PS3Ti in R-3, rhombohedral by optB86b-vdW => DOS(E_F) 0.591 states/eV per atom
GeO4Sn in Cmmm, orthorhombic, (010) surface plane, 13.3 Å film by PBE => CBM depth below vacuum 6.60 eV
As2Te3, neutral point defect Te_As in a sheet, 30-atom cell by PBEsol (remark: doubtful: it relaxed to a cell whose proportions differ from the given one's by over 8%) => CBM depth below vacuum 4.18 eV
PtSn, film, in (10-10) orientation,, about 7 Å thick, with Ge for the outermost Sn by r2SCAN (remark: doubtful) => electron work function 4.62 eV
MoSeTe in P-3m1, trigonal, 2D slab, 3 layers by PBE+D3(BJ) (remark: doubtful) => CBM depth below vacuum 4.39 eV
BrMnS2Sb in C2/m, monoclinic, (010) surface plane, 3.8 Å film by PET-OMat-S (machine-learned potential) => surface formation energy 0.16 J m⁻²
LaNb2O8Y in C2, monoclinic by PBEsol => mean La–neighbor distance (8 nearest neighbors) 2.456 angstrom, mean Y–neighbor distance (8 nearest neighbors) 2.372 angstrom
MnTe2Zn in P-4m2, tetragonal, neutral point defect V_Mn, 32-atom cell, from the pure elements by PBEsol => E_form 1.03 eV
ZnSiN2 in R3m by PBE => average electron effective mass 0.20 mₑ
InGaAl10As12 in Amm2 by PBEsol => formation energy -0.40 eV/atom
AsGa2Sb in R3m, rhombohedral, (11-20) surface plane, 6.3 Å film by PBE => CBM depth below vacuum 4.68 eV
LiAlAs2O7 in C2 by PBE => unit-cell parameter a 6.680 angstrom, b-axis lattice constant 8.133 angstrom, c-axis lattice parameter 4.708 angstrom; vs observed: a = 6.583, b = 8.007, c = 4.635 Å (single crystal, 293 K, single-crystal X-ray diffraction, on the paper's own axes)